Relaxed structures from a DFT study of Ba on Nb's site in Nb2O5 (C2/c)

They can include metastable forms and reference structures, such as a clean host or a free molecule. Learned potentials proposed many of the starting structures, and made any amorphous part.

A periodic cell (BaNb19O50, charge +1), relaxed in r2SCAN with forces of up to 0.50 eV/Å left:
70
Lattice="6.3972 -7.3394 0.0298 -7.8231 -2.4465 5.3619 -4.9713 -7.3394 -5.4214" pbc="T T T"
Nb -0.716 -13.595 -4.067
Nb -3.514 -10.96 -4.141
O -5.635 -7.216 -3.964
O -1.685 -10.212 -3.389
O -1.967 -14.955 -3.273
O -4.237 -9.47 -2.951
O 1.929 -11.751 -2.822
O -0.655 -12.538 -2.477
O -7.137 -10.02 -2.513
O -0.717 -7.63 -2.463
O -3.206 -11.773 -2.095
O 3.213 -9.382 -2.004
O -3.254 -6.98 -1.892
Nb -1.199 -11.024 -1.449
Nb -7.874 -8.523 -1.364
Nb -4.311 -8.477 -1.416
Nb -1.492 -6.104 -1.356
O -5.999 -12.706 -1.333
Nb 2.235 -10.96 -1.302
O -6.106 -7.781 -1.307
Nb 2.085 -6.04 -1.269
O 0.348 -5.352 -1.291
Nb -4.146 -13.051 -1.231
O 0.429 -10.139 -1.173
O -8.78 -11.946 -0.761
O -2.392 -9.441 -0.77
O -2.702 -14.383 -0.618
O 3.908 -7.004 -0.63
O -2.442 -4.519 -0.62
O 1.363 -2.843 -0.349
O -4.888 -10.077 -0.195
O -4.956 -5.188 -0.2
O 1.423 -7.605 -0.129
O -1.523 -11.972 0.102
O -7.655 -14.526 0.166
O -7.844 -9.462 0.19
O -1.393 -7.047 0.228
O -1.432 -2.236 0.182
O -10.254 -10.458 0.546
O -4.066 -12.672 0.706
Ba -11.47 -8.311 0.734
O -3.899 -7.732 0.7
O 2.422 -5.209 0.675
O -3.927 -2.808 0.781
Nb -2.155 -8.777 1.032
O -6.759 -11.756 1.248
Nb -8.594 -11.007 1.334
Nb -4.914 -6.154 1.327
Nb -5.062 -10.96 1.417
O -0.384 -9.347 1.401
Nb 1.451 -8.663 1.365
O -6.704 -6.88 1.354
Nb -8.47 -6.144 1.378
O -0.299 -4.432 1.447
Nb -2.078 -3.751 1.403
O -3.142 -10.083 2.047
O -3.067 -5.32 2.023
O -9.414 -7.584 2.125
O -5.747 -9.49 2.517
O -5.592 -4.659 2.477
O 0.482 -7.084 2.66
O -8.456 -5.043 2.835
O -1.815 -7.646 2.908
O -0.546 -7.855 3.441
O -4.501 -7.078 3.374
O -4.718 -2.084 3.422
Nb -5.685 -3.673 4.039
Nb -2.837 -10.963 4.088
Nb -2.868 -6.104 4.092
O -1.04 -10.221 4.162

A periodic cell (BaNb19O50, charge +3), relaxed in r2SCAN with forces of up to 0.55 eV/Å left:
70
Lattice="6.3972 -7.3394 0.0298 -7.8231 -2.4465 5.3619 -4.9713 -7.3394 -5.4214" pbc="T T T"
O -2.58 -8.471 -4.693
Nb -1.218 -13.452 -4.342
Nb -3.414 -10.511 -4.143
O -1.529 -10.337 -3.418
O -1.736 -15.055 -3.303
O -4.374 -9.322 -2.965
O 1.744 -11.952 -2.74
O -0.527 -12.612 -2.58
O 0.848 -13.065 -2.519
O -7.11 -10.126 -2.526
O -0.76 -7.709 -2.51
O -3.061 -11.788 -2.244
O 3.222 -9.527 -2.044
O -3.292 -6.983 -1.929
Nb -3.933 -13.247 -1.455
O -5.922 -12.423 -1.497
Nb -7.8 -8.678 -1.478
Nb 2.013 -6.102 -1.457
Nb -1.532 -6.158 -1.407
O 0.289 -5.421 -1.438
Nb -1.336 -10.878 -1.344
O 0.429 -10.161 -1.259
Nb -4.301 -8.472 -1.286
O -6.1 -7.824 -1.26
Nb 2.218 -10.837 -1.096
O -8.733 -12.055 -0.818
O -2.578 -14.43 -0.675
O -2.444 -9.451 -0.729
O -5.821 -13.638 -0.62
O 3.954 -7.069 -0.634
O -2.408 -4.525 -0.628
O 1.312 -3.012 -0.533
O -4.943 -10.118 -0.242
O -4.895 -5.193 -0.182
O 1.49 -7.573 -0.1
O -1.395 -12.058 0.029
O -7.777 -14.704 0.203
O -8.025 -9.539 0.164
O -1.408 -7.081 0.184
O -1.412 -2.177 0.19
O -3.871 -12.629 0.622
O 2.271 -5.16 0.628
Ba -11.525 -8.553 0.737
O -3.918 -7.779 0.681
O -3.947 -2.805 0.731
O -6.679 -11.867 1.268
Nb -8.435 -11.089 1.297
Nb -4.916 -11.099 1.296
O -0.354 -9.409 1.302
Nb -2.135 -8.642 1.302
Nb -8.467 -6.234 1.325
Nb -4.909 -6.178 1.337
Nb -1.961 -3.843 1.316
Nb 1.361 -8.606 1.423
O -6.679 -6.942 1.355
O -0.178 -4.283 1.416
O -3.157 -10.161 2.016
O -9.495 -7.618 2.049
O -3.026 -5.364 2.014
O -5.746 -9.613 2.44
O -5.595 -4.649 2.398
O 0.714 -7.066 2.583
O -8.419 -5.112 2.799
O -2.017 -7.71 2.873
O -4.562 -7.096 3.382
O -4.75 -2.123 3.408
Nb -2.733 -11.046 4
Nb -2.759 -6.25 4.006
Nb -5.592 -3.811 4.02
O -7.381 -2.922 4.165

A periodic cell (BaNb19O50, charge -2, atomic moments summing to 0.8 μB), relaxed in r2SCAN with forces of up to 0.28 eV/Å left:
70
Lattice="6.3972 -7.3394 0.0298 -7.8231 -2.4465 5.3619 -4.9713 -7.3394 -5.4214" pbc="T T T"
Nb -3.528 -11.032 -4.115
Nb -0.718 -13.508 -4.012
O -5.646 -7.175 -3.987
O -1.658 -10.245 -3.396
O -1.861 -14.993 -3.277
O -4.223 -9.489 -2.961
O 1.942 -11.773 -2.79
O -7.123 -9.952 -2.534
O -0.719 -7.64 -2.527
O -0.685 -12.557 -2.39
O -3.229 -11.8 -2.088
O 3.229 -9.403 -1.984
O -3.222 -6.993 -1.883
O -6.069 -12.269 -1.675
Nb -4.345 -13.154 -1.38
Nb -1.306 -10.972 -1.405
Nb -4.259 -8.502 -1.404
Nb 2.217 -10.934 -1.28
Nb -7.861 -8.465 -1.327
O -6.062 -7.795 -1.298
Nb -1.44 -6.09 -1.347
Nb 2.172 -6.045 -1.313
O 0.387 -5.405 -1.309
O 0.386 -10.161 -1.213
O -5.827 -14.529 -0.912
O -8.706 -12 -0.834
O -2.431 -9.424 -0.75
O 3.96 -6.979 -0.67
O -2.656 -14.374 -0.598
O -2.443 -4.534 -0.633
O 1.43 -2.878 -0.318
O -4.906 -10.087 -0.191
O -4.949 -5.183 -0.187
O 1.456 -7.646 -0.144
O -1.493 -11.91 0.167
O -7.809 -9.502 0.176
O -1.361 -7.095 0.192
O -1.429 -2.217 0.178
O -7.86 -14.389 0.259
O -10.181 -10.564 0.549
O -4.057 -12.695 0.647
O -3.957 -7.755 0.642
O 2.391 -5.292 0.699
O -3.925 -2.784 0.807
Ba -11.338 -8.498 0.913
O -6.689 -11.836 1.236
Nb -2.128 -8.709 1.207
Nb -8.515 -11.099 1.305
O -6.746 -6.878 1.296
Nb -4.933 -6.197 1.315
Nb -8.509 -6.114 1.336
O -0.326 -4.414 1.274
Nb -4.982 -11.019 1.383
O -0.343 -9.354 1.441
Nb 1.438 -8.569 1.42
Nb -2.125 -3.718 1.437
O -3.131 -10.18 2.008
O -3.124 -5.296 1.979
O -9.368 -7.568 2.165
O -5.639 -4.666 2.433
O -5.711 -9.534 2.506
O 0.678 -7.008 2.596
O -2.243 -7.648 2.706
O -8.461 -5.059 2.837
O -4.606 -7.013 3.381
O -4.679 -2.093 3.458
Nb -2.623 -6.189 3.991
Nb -5.543 -3.758 4.029
Nb -2.758 -10.94 4.099
O -7.349 -2.933 4.146

A periodic cell (BaNb19O50, atomic moments summing to 0.9 μB), relaxed in r2SCAN with forces of up to 0.16 eV/Å left:
70
Lattice="6.3972 -7.3394 0.0298 -7.8231 -2.4465 5.3619 -4.9713 -7.3394 -5.4214" pbc="T T T"
Nb -3.515 -10.948 -4.112
Nb -0.741 -13.52 -4.001
O -5.658 -7.161 -3.945
O -1.681 -10.204 -3.38
O -1.937 -14.994 -3.291
O 1.919 -11.748 -2.858
O -4.23 -9.461 -2.944
O -7.106 -10.015 -2.53
O -0.713 -7.629 -2.495
O -0.714 -12.497 -2.424
O -3.228 -11.742 -2.067
O 3.213 -9.374 -1.976
O -3.254 -6.966 -1.928
O -4.868 -14.893 -1.837
Nb -1.265 -10.921 -1.365
Nb -7.834 -8.505 -1.37
Nb -4.237 -8.493 -1.379
Nb -1.49 -6.115 -1.376
O -5.994 -12.689 -1.325
Nb 2.236 -10.966 -1.326
O -6.061 -7.812 -1.286
Nb 2.092 -5.992 -1.254
O 0.334 -5.347 -1.292
Nb -4.136 -13.01 -1.11
O 0.431 -10.141 -1.149
O -8.79 -11.97 -0.809
O -2.417 -9.401 -0.719
O -2.629 -14.343 -0.614
O 3.909 -6.975 -0.636
O -2.434 -4.52 -0.648
O 1.369 -2.827 -0.324
O -4.904 -10.115 -0.202
O -4.961 -5.192 -0.229
O 1.425 -7.614 -0.14
O -1.526 -11.939 0.149
O -7.678 -14.51 0.172
O -7.829 -9.478 0.165
O -1.404 -7.047 0.207
O -1.427 -2.209 0.182
O -10.239 -10.457 0.532
Ba -11.484 -8.341 0.73
O -3.945 -7.732 0.677
O 2.396 -5.219 0.694
O -3.905 -2.841 0.745
O -4.043 -12.643 0.776
O -6.746 -11.762 1.274
Nb -8.578 -11.028 1.307
Nb 1.479 -8.701 1.319
Nb -2.146 -8.641 1.286
Nb -4.912 -6.143 1.309
O -0.351 -9.306 1.446
O -6.702 -6.881 1.35
Nb -8.444 -6.124 1.414
O -0.295 -4.437 1.426
Nb -2.066 -3.737 1.386
Nb -5.063 -10.902 1.45
O -3.151 -10.137 2.031
O -3.101 -5.275 1.993
O -9.417 -7.574 2.104
O -5.634 -4.627 2.43
O -5.752 -9.451 2.517
O 0.638 -6.947 2.515
O -2.18 -7.625 2.837
O -8.438 -5.049 2.885
O -4.644 -6.985 3.405
O -4.671 -2.107 3.398
Nb -5.66 -3.683 4.012
Nb -2.83 -10.918 4.098
Nb -2.824 -6.153 4.051
O -1.018 -10.188 4.155

A periodic cell (BaNb19O50, charge +2, atomic moments summing to 0.8 μB), relaxed in r2SCAN with forces of up to 0.51 eV/Å left:
70
Lattice="6.3972 -7.3394 0.0298 -7.8231 -2.4465 5.3619 -4.9713 -7.3394 -5.4214" pbc="T T T"
Nb -0.731 -13.587 -4.081
Nb -3.533 -10.972 -4.139
O -5.65 -7.239 -3.967
O -1.687 -10.207 -3.399
O -1.975 -14.941 -3.271
O -4.231 -9.472 -2.949
O 1.928 -11.769 -2.814
O -0.655 -12.507 -2.511
O -7.14 -10.009 -2.51
O -0.712 -7.626 -2.47
O -3.199 -11.77 -2.105
O 3.216 -9.385 -2.008
O -3.241 -6.984 -1.906
Nb -1.208 -11.003 -1.438
Nb -7.879 -8.513 -1.37
Nb -4.321 -8.474 -1.414
Nb -1.481 -6.097 -1.359
O -5.993 -12.716 -1.325
Nb 2.228 -10.953 -1.301
O -6.11 -7.764 -1.319
Nb 2.088 -6.038 -1.284
O 0.35 -5.339 -1.292
Nb -4.139 -13.045 -1.23
O 0.427 -10.129 -1.185
O -8.787 -11.947 -0.761
O -2.397 -9.439 -0.778
O -2.703 -14.381 -0.617
O 3.907 -7.006 -0.635
O -2.441 -4.514 -0.612
O 1.364 -2.82 -0.34
O -4.893 -10.07 -0.201
O -4.952 -5.179 -0.2
O 1.424 -7.596 -0.134
O -1.514 -11.975 0.094
O -7.658 -14.536 0.156
O -7.857 -9.461 0.189
O -1.394 -7.05 0.221
O -1.431 -2.234 0.181
O -10.25 -10.469 0.549
O -4.052 -12.66 0.705
Ba -11.472 -8.307 0.728
O -3.898 -7.729 0.679
O 2.421 -5.199 0.666
O -3.929 -2.797 0.779
Nb -2.151 -8.776 1.03
O -6.747 -11.771 1.242
Nb -8.56 -11.01 1.328
O -6.705 -6.884 1.344
Nb -4.917 -6.157 1.322
Nb -5.053 -10.957 1.413
O -0.384 -9.349 1.392
Nb 1.447 -8.651 1.36
Nb -8.47 -6.144 1.379
Nb -2.088 -3.744 1.408
O -0.31 -4.436 1.452
O -3.143 -10.08 2.047
O -3.075 -5.314 2.028
O -9.419 -7.577 2.13
O -5.752 -9.492 2.507
O -5.604 -4.658 2.46
O 0.471 -7.087 2.668
O -8.451 -5.042 2.836
O -1.822 -7.644 2.895
O -0.559 -7.864 3.428
O -4.503 -7.076 3.365
O -4.718 -2.082 3.425
Nb -5.686 -3.673 4.012
Nb -2.832 -10.958 4.076
Nb -2.864 -6.102 4.086
O -1.039 -10.215 4.16

A periodic cell (BaNb19O50, charge +3), relaxed in r2SCAN with forces of up to 0.64 eV/Å left:
70
Lattice="6.3972 -7.3394 0.0298 -7.8231 -2.4465 5.3619 -4.9713 -7.3394 -5.4214" pbc="T T T"
Nb -1.115 -13.241 -4.188
Ba -4.091 -6.356 -4.229
O -6.408 -8.209 -4.086
Nb -3.628 -10.726 -4.041
O -1.57 -15.115 -3.476
O -1.699 -10.213 -3.442
O -4.228 -9.208 -3.027
O 2.105 -11.632 -2.924
O -0.706 -12.578 -2.549
O -7.049 -10.228 -2.527
O -0.73 -7.659 -2.49
O -3.215 -11.747 -2.089
O 3.253 -9.316 -2.024
O -3.253 -6.931 -1.792
Nb -4.224 -13.284 -1.563
Nb -1.483 -6.04 -1.554
Nb 2.038 -6.149 -1.478
O -6.043 -12.86 -1.426
Nb -1.359 -10.939 -1.371
Nb -7.68 -8.805 -1.45
O -6.037 -7.752 -1.397
O 0.338 -5.364 -1.39
Nb 2.197 -10.891 -1.349
O 0.382 -10.178 -1.308
Nb -4.266 -8.483 -1.241
O -8.796 -12.046 -0.837
O -2.533 -14.462 -0.672
O -2.406 -9.409 -0.73
O 3.953 -6.919 -0.723
O -2.334 -4.381 -0.689
O -3.934 -14.946 -0.493
O -4.976 -10.119 -0.31
O 1.517 -7.666 -0.251
O 1.34 -2.744 -0.313
O -4.87 -5.148 -0.222
O -1.403 -12.01 0.108
O -7.633 -14.61 0.201
O -7.714 -9.537 0.186
O -1.365 -6.889 0.227
O -10.129 -10.383 0.438
O -1.443 -1.797 0.389
O -3.902 -12.583 0.591
O 2.303 -5.139 0.63
O -3.955 -7.735 0.687
O -3.825 -2.792 0.741
O -6.753 -11.861 1.155
Nb -5.028 -11.126 1.244
Nb -2.03 -8.378 1.167
Nb -8.539 -11.06 1.3
O -0.345 -9.379 1.303
Nb 1.397 -8.671 1.303
O -6.796 -6.883 1.264
Nb -5.048 -6.152 1.293
Nb -2.175 -3.944 1.284
Nb -8.557 -6.068 1.385
O -0.321 -4.373 1.411
O -3.124 -10.091 1.875
O -3.086 -5.408 2.008
O -9.494 -7.6 2.052
O -5.742 -9.555 2.343
O 0.983 -6.981 2.331
O -5.6 -4.637 2.429
O -2.075 -7.77 2.902
O -8.454 -5.092 2.935
O -4.645 -7.066 3.329
O -4.587 -2.096 3.279
Nb -2.847 -10.682 3.644
Nb -2.882 -6.242 4.021
Nb -5.626 -3.638 3.997
O -1.026 -10.185 4.139

A periodic cell (BaNb19O50, charge +3), relaxed in r2SCAN with forces of up to 0.65 eV/Å left:
70
Lattice="6.3972 -7.3394 0.0298 -7.8231 -2.4465 5.3619 -4.9713 -7.3394 -5.4214" pbc="T T T"
Nb -3.454 -10.947 -4.194
Nb -0.717 -13.545 -4.059
O -5.651 -7.204 -4.033
O -1.685 -10.178 -3.454
O -1.904 -14.961 -3.289
O -4.195 -9.427 -3.003
O -0.616 -12.486 -2.502
O -7.07 -9.978 -2.533
O -0.97 -7.576 -2.51
O -3.161 -11.795 -2.168
O 3.165 -9.464 -2.052
O -3.501 -6.706 -1.765
O -4.543 -5.693 -1.713
O -4.978 -14.857 -1.543
Nb -1.306 -10.967 -1.457
O -6.002 -12.484 -1.385
O 0.528 -10.311 -1.397
Nb -7.832 -8.456 -1.363
Nb -4.326 -8.736 -1.328
O -6.034 -7.83 -1.293
Nb 2.15 -6.103 -1.253
Nb -1.351 -6.029 -1.328
O 0.402 -5.319 -1.254
Nb -4.168 -13.022 -1.184
Nb 2.314 -10.748 -0.958
O -8.806 -11.999 -0.847
O -2.419 -9.374 -0.788
O 3.904 -7.003 -0.699
O -2.545 -14.286 -0.615
O -2.446 -4.507 -0.629
O 1.381 -2.804 -0.401
O -4.932 -10.245 -0.282
O -4.946 -5.29 -0.343
O 1.389 -7.623 -0.111
O -7.6 -14.499 0.141
O -1.553 -11.896 0.095
O -1.479 -2.227 0.128
O -7.787 -9.47 0.168
O -1.442 -7.065 0.179
O -10.241 -10.39 0.448
O -4.007 -7.768 0.638
O 2.459 -5.212 0.623
O -4.097 -12.717 0.755
Ba -11.501 -8.287 0.831
O -3.98 -2.786 0.778
O -6.786 -11.796 1.282
Nb -8.639 -10.956 1.25
Nb -2.149 -8.661 1.273
O -6.686 -6.854 1.336
O -0.362 -9.357 1.411
Nb -8.467 -6.123 1.361
O -0.243 -4.422 1.409
Nb -1.988 -3.72 1.433
Nb -5.112 -10.997 1.451
Nb 1.362 -8.509 1.496
Nb -4.875 -6.304 1.522
O -3.201 -10.141 2.008
O -3.094 -5.254 1.966
O -9.439 -7.514 2.163
O -5.607 -4.559 2.257
O -5.796 -9.504 2.492
O 0.515 -6.969 2.607
O -2.25 -7.604 2.771
O -8.441 -5.006 2.819
O -4.661 -6.994 3.361
O -4.638 -2.094 3.374
Nb -5.608 -3.718 3.919
Nb -2.692 -6.108 4.038
Nb -2.715 -10.909 4.057
O -0.974 -10.175 4.126

A periodic cell (BaNb19O50, charge -1), relaxed in r2SCAN with forces of up to 0.61 eV/Å left:
70
Lattice="6.3972 -7.3394 0.0298 -7.8231 -2.4465 5.3619 -4.9713 -7.3394 -5.4214" pbc="T T T"
Nb -3.528 -11.041 -4.138
Nb -0.749 -13.575 -3.996
O -5.643 -7.192 -4.01
O -1.682 -10.246 -3.419
O -1.864 -15.077 -3.286
O -4.23 -9.503 -2.967
O 1.94 -11.769 -2.857
O -7.091 -10.099 -2.528
O -0.713 -7.667 -2.522
O -0.702 -12.548 -2.422
O -3.21 -11.78 -2.101
O 3.25 -9.425 -1.993
O -3.238 -6.989 -1.965
O -5.976 -12.394 -1.515
Nb -3.998 -13.292 -1.397
Nb -1.273 -10.956 -1.389
Nb -7.765 -8.604 -1.391
Nb -4.207 -8.529 -1.418
Nb -1.478 -6.132 -1.405
Nb 2.212 -10.961 -1.331
O -6.029 -7.83 -1.318
Nb 2.097 -6.106 -1.316
O 0.343 -5.398 -1.339
O 0.414 -10.143 -1.234
O -8.748 -11.998 -0.836
O -2.414 -9.434 -0.741
O 3.888 -7.038 -0.652
O -2.448 -4.546 -0.669
O -2.554 -14.409 -0.638
O -5.897 -13.605 -0.615
O 1.41 -2.863 -0.327
O -4.901 -10.084 -0.194
O -4.96 -5.195 -0.233
O 1.401 -7.659 -0.14
O -1.438 -11.958 0.138
O -7.962 -14.543 0.185
O -7.777 -9.532 0.166
O -1.389 -7.082 0.169
O -1.42 -2.235 0.179
O -10.199 -10.478 0.513
O -3.917 -12.644 0.691
Ba -11.47 -8.386 0.702
O -3.923 -7.741 0.664
O 2.326 -5.32 0.712
O -3.933 -2.815 0.765
O -6.709 -11.796 1.244
Nb -8.553 -11.089 1.293
Nb -2.129 -8.66 1.275
O -6.726 -6.906 1.305
Nb -4.949 -6.191 1.281
Nb -2.134 -3.781 1.342
Nb -4.968 -11.054 1.35
O -0.36 -9.391 1.409
Nb 1.424 -8.641 1.395
Nb -8.485 -6.114 1.399
O -0.344 -4.447 1.366
O -3.135 -10.144 2.026
O -3.121 -5.327 1.97
O -9.413 -7.598 2.082
O -5.617 -4.673 2.437
O -5.713 -9.565 2.512
O 0.672 -7.09 2.644
O -2.075 -7.642 2.822
O -8.412 -5.072 2.89
O -4.62 -7.061 3.371
O -4.677 -2.121 3.433
Nb -2.847 -6.228 4.013
Nb -5.636 -3.717 4.016
Nb -2.811 -10.942 4.107
O -0.997 -10.206 4.143

A periodic cell (BaNb19O50, charge -3), relaxed in r2SCAN with forces of up to 0.36 eV/Å left:
70
Lattice="6.3972 -7.3394 0.0298 -7.8231 -2.4465 5.3619 -4.9713 -7.3394 -5.4214" pbc="T T T"
Nb -3.477 -11.017 -4.105
Nb -0.733 -13.47 -4.027
O -5.683 -7.178 -4.012
O -1.637 -10.205 -3.396
O -1.886 -14.994 -3.283
O -4.243 -9.461 -2.962
O 1.977 -11.788 -2.742
O -7.144 -9.905 -2.507
O -0.722 -7.633 -2.507
O -0.723 -12.541 -2.383
O -6.125 -12.221 -2.13
O -3.253 -11.72 -2.071
O 3.232 -9.412 -1.944
O -3.227 -6.986 -1.89
Nb -4.333 -13.206 -1.49
Nb -1.328 -10.961 -1.371
Nb -4.244 -8.506 -1.392
Nb -7.851 -8.427 -1.348
O -6.047 -7.768 -1.284
Nb -1.47 -6.082 -1.325
Nb 2.154 -6.05 -1.307
O 0.366 -5.422 -1.346
Nb 2.21 -10.946 -1.225
O 0.392 -10.169 -1.203
O -8.678 -11.937 -0.854
O -2.435 -9.411 -0.711
O 3.907 -7.023 -0.653
O -2.711 -14.332 -0.649
O -2.434 -4.544 -0.566
O -5.836 -13.876 -0.534
O 1.53 -2.854 -0.318
O -4.938 -10.083 -0.205
O 1.439 -7.696 -0.165
O -4.963 -5.202 -0.177
O -8.001 -14.457 0.201
O -1.436 -11.911 0.188
O -7.824 -9.433 0.185
O -1.385 -7.08 0.22
O -1.452 -2.242 0.261
O -10.182 -10.503 0.535
O -3.949 -12.574 0.692
O -3.954 -7.759 0.689
O 2.317 -5.333 0.718
Ba -11.438 -8.438 0.824
O -3.91 -2.842 0.861
O -0.248 -4.37 1.098
O -6.697 -11.793 1.223
Nb -8.524 -11.037 1.3
Nb -2.118 -8.68 1.305
O -6.8 -6.872 1.287
Nb -4.984 -6.223 1.327
Nb -4.969 -11.017 1.373
O -0.344 -9.37 1.438
Nb 1.469 -8.617 1.4
Nb -8.571 -6.081 1.374
Nb -2.047 -3.831 1.578
O -3.131 -10.159 2.036
O -3.194 -5.353 1.983
O -9.424 -7.567 2.152
O -5.66 -4.661 2.442
O -5.702 -9.532 2.515
O 0.631 -7.047 2.552
O -2.151 -7.671 2.845
O -8.461 -5.078 2.901
O -4.629 -7.026 3.379
O -4.701 -2.065 3.475
Nb -2.632 -6.103 4.005
Nb -5.604 -3.712 4.016
Nb -2.817 -10.986 4.184
O -7.391 -2.916 4.153

A periodic cell (BaNb19O50, charge -2, atomic moments summing to 0.9 μB), relaxed in r2SCAN with forces of up to 0.30 eV/Å left:
70
Lattice="6.3972 -7.3394 0.0298 -7.8231 -2.4465 5.3619 -4.9713 -7.3394 -5.4214" pbc="T T T"
Nb -3.49 -10.982 -4.113
Nb -0.749 -13.543 -3.958
O -5.625 -7.14 -4.003
O -1.641 -10.217 -3.373
O -1.883 -15 -3.264
O -4.236 -9.477 -2.959
O 1.976 -11.776 -2.765
O -7.141 -9.911 -2.507
O -0.723 -7.634 -2.495
O -0.709 -12.541 -2.38
O -6.118 -12.228 -2.133
O -3.274 -11.785 -2.077
O 3.229 -9.406 -1.947
O -3.225 -6.987 -1.888
Nb -4.371 -13.187 -1.448
Nb -1.308 -10.941 -1.366
Nb -4.248 -8.492 -1.389
Nb -7.862 -8.448 -1.318
O -6.057 -7.777 -1.295
Nb -1.447 -6.08 -1.32
Nb 2.175 -6.055 -1.312
O 0.388 -5.425 -1.326
Nb 2.226 -10.956 -1.238
O 0.401 -10.165 -1.185
O -8.694 -11.945 -0.855
O -2.44 -9.421 -0.724
O -2.722 -14.347 -0.632
O 3.929 -7.014 -0.637
O -2.429 -4.534 -0.575
O -5.996 -13.906 -0.494
O 1.502 -2.859 -0.34
O -4.938 -10.093 -0.206
O -4.969 -5.203 -0.195
O 1.452 -7.644 -0.118
O -7.988 -14.438 0.206
O -1.459 -11.915 0.177
O -7.829 -9.446 0.207
O -1.385 -7.084 0.22
O -1.434 -2.226 0.257
O -10.189 -10.533 0.535
O -3.994 -12.62 0.674
O -3.961 -7.762 0.673
O 2.439 -5.261 0.701
Ba -11.359 -8.429 0.82
O -3.906 -2.819 0.854
O -0.235 -4.385 1.095
O -6.707 -11.786 1.242
Nb -8.532 -11.047 1.32
Nb -2.132 -8.685 1.291
O -6.798 -6.88 1.279
Nb -4.993 -6.217 1.31
Nb -4.973 -11.023 1.371
O -0.351 -9.379 1.427
Nb 1.443 -8.626 1.413
Nb -8.564 -6.084 1.363
Nb -2.036 -3.8 1.548
O -3.186 -5.331 1.946
O -3.14 -10.167 2.028
O -9.402 -7.564 2.169
O -5.656 -4.658 2.43
O -5.696 -9.526 2.515
O 0.625 -7.067 2.625
O -2.16 -7.676 2.822
O -8.462 -5.069 2.884
O -4.612 -7.011 3.369
O -4.693 -2.075 3.476
Nb -2.659 -6.06 3.907
Nb -5.621 -3.713 4.008
Nb -2.814 -10.982 4.162
O -0.997 -10.241 4.173

A periodic cell (BaNb19O50, charge +3), relaxed in r2SCAN with forces of up to 0.57 eV/Å left:
70
Lattice="6.3972 -7.3394 0.0298 -7.8231 -2.4465 5.3619 -4.9713 -7.3394 -5.4214" pbc="T T T"
Nb -0.703 -13.64 -4.182
Nb -3.489 -10.953 -4.136
O -5.649 -7.253 -3.96
O -1.66 -10.203 -3.38
O -1.979 -14.865 -3.253
O -4.197 -9.513 -2.895
O 1.277 -11.924 -2.666
O -0.096 -12.321 -2.563
O -7.156 -10.004 -2.574
O -0.727 -7.626 -2.46
O -2.995 -11.918 -2.189
O 3.184 -9.549 -2.064
O -3.273 -6.958 -1.898
Nb -1.263 -10.86 -1.399
Nb -7.876 -8.552 -1.385
Nb -4.343 -8.446 -1.406
Nb -1.485 -6.133 -1.353
O -5.951 -12.697 -1.342
O -6.129 -7.757 -1.347
Nb 2.081 -6.009 -1.278
O 0.34 -5.341 -1.305
Nb -4.093 -13.052 -1.249
Nb 2.198 -10.961 -1.18
O 0.419 -10.099 -1.123
O -8.786 -11.933 -0.754
O -2.389 -9.41 -0.723
O -2.738 -14.429 -0.593
O 3.916 -7.04 -0.624
O -2.489 -4.538 -0.62
O 1.374 -2.826 -0.337
O -4.898 -10.077 -0.216
O -4.975 -5.205 -0.159
O 1.411 -7.566 -0.1
O -1.487 -12.035 -0.001
O -7.626 -14.541 0.132
O -1.443 -2.276 0.134
O -7.803 -9.462 0.185
O -1.418 -7.024 0.253
O -10.246 -10.407 0.541
O 2.459 -5.19 0.645
O -4.054 -12.66 0.679
O -3.924 -7.74 0.695
O -3.982 -2.821 0.674
Ba -11.497 -8.267 0.815
Nb -2.191 -8.716 1.128
O -6.769 -11.786 1.234
Nb -8.589 -10.983 1.313
Nb -8.462 -6.173 1.342
Nb -5.087 -10.962 1.386
O -0.396 -9.301 1.397
Nb 1.429 -8.626 1.372
O -6.713 -6.926 1.369
Nb -4.935 -6.164 1.377
Nb -2.044 -3.781 1.377
O -0.274 -4.441 1.474
O -3.055 -5.325 2.034
O -3.164 -10.097 2.051
O -9.481 -7.512 2.172
O -5.602 -4.657 2.488
O -5.734 -9.537 2.552
O 0.473 -7.108 2.688
O -8.413 -5.016 2.77
O -1.806 -7.657 2.949
O -4.479 -7.077 3.375
O -4.702 -2.094 3.381
O -0.536 -7.875 3.477
Nb -2.805 -11.018 4.03
Nb -5.688 -3.66 4.047
Nb -2.83 -6.059 4.09
O -1.061 -10.223 4.188
